Compound; Symmetry; System; Method; Calculated band-gap energy [eV]; observed
Au2In3Sb (gold indium antimonide); R3m; -1% biaxial strain in the (0001) plane; GGA-PBE; 0.00; -
zinc-blende GaBi; F-43m; +1.6% uniaxial strain along [001]; GGA-PBEsol; 0.00; -
Ge3Sn; P-6m2; -; GGA-PBE; 0.00; -
MoWS2Se2; Pm; +3% uniaxial strain along [100]; r²SCAN; 0.83; MoWS2Se2 (alloy, P63/mmc): optical gap = 1.74 eV (nanostructure, UV-Vis absorbance)